First-principles data

Crystal & Space group & Functional & Volume [Å³/atom] & lab value \\
\hline
orthorhombic Sn4Rh2Nd & Pnma, orthorhombic & r²SCAN & 21.4 & volume 21.56 Å³/atom (diffraction) \\
cubic InMn7N2 & Fm-3m, cubic & r²SCAN & 12.9 & - \\
tetragonal SnY2Se & I41/amd, tetragonal & r²SCAN & 27.3 & - \\
Be8Al8MoSi7N24 & P1 & r²SCAN & 9.2 & - \\
monoclinic Cr4Al3PdMg4S16 & P2/m, monoclinic & HSE06 & 18.8 & - \\
ScZr2Te4 & C2/m & r²SCAN & 28.0 & - \\
orthorhombic Cu2Y2Ge3 & Cmcm, orthorhombic & r²SCAN & 18.2 & - \\
quartz-type GaPO4 & - & r²SCAN & 12.8 & volume 12.60 Å³/atom (173 K, diffraction) \\
NaMg3Al8 & P3m1 & r²SCAN & 18.8 & - \\
rhombohedral Al2Zr5C3 & R-3m, rhombohedral & r²SCAN & 16.6 & - \\
chalcopyrite CuGaTe2 & I-42d & r2SCANh & 27.2 & - \\
orthorhombic La3TlO6 & Cmc21, orthorhombic & HSE06 & 16.6 & - \\
Pd7In5 & C2/m & r²SCAN & 17.8 & - \\
monoclinic Ta3CoLu12O28 & C2, monoclinic & PBE0 & 12.6 & - \\
orthorhombic In3PdBa4 & Pmm2, orthorhombic & r²SCAN & 39.2 & - \\
monoclinic La5Si3 & C2/m, monoclinic & r²SCAN & 29.6 & La5Si3 (I4/mcm): volume 28.05 Å³/atom (diffraction) \\
rhombohedral ZrHfCN & R3m, rhombohedral & r2SCAN+rVV10 & 12.2 & - \\
Y5In2O & Pnma & r2SCAN+rVV10 & 25.1 & - \\
monoclinic AuNa2Sb2 & C2/m, monoclinic & r2SCAN+rVV10 & 25.8 & - \\
PbSb2O6-type CaSb2O6 & - & r²SCAN & 13.4 & volume 13.27 Å³/atom (294 K, diffraction) \\
NiZrTe2 & Cmce & r2SCAN+rVV10 & 24.7 & - \\
hexagonal Sn6Mn6Hf & P6/mmm, hexagonal & r²SCAN & 18.6 & - \\
rhombohedral Cd5TeSe4 & R3m, rhombohedral & r²SCAN & 30.0 & - \\
rhombohedral V2KTe3 & R-3m, rhombohedral & r2SCAN+rVV10 & 27.4 & - \\
monoclinic Zr5O2 & C2/c, monoclinic & r²SCAN & 17.1 & - \\
La16OsPd15Sb32 & I-42m & r2SCAN+rVV10 & 25.6 & - \\
triclinic Al7InTe16O44 & P1, triclinic & r2SCANh & 14.6 & - \\
triclinic In15PtAg16Te24Se8 & P1, triclinic & r2SCAN+rVV10 & 31.6 & - \\
B1 GaN & - & r2SCANh & 9.3 & GaN (P63mc): volume 11.52 Å³/atom (diffraction) \\
CaNi2Si & P63/mmc & LDA & 15.8 & volume 17.16 Å³/atom (diffraction) \\
orthorhombic Zn2PtLi5 & Pbam, orthorhombic & r²SCAN & 14.8 & - \\
Gd3MgO & Pm-3m & r2SCAN+rVV10 & 23.1 & - \\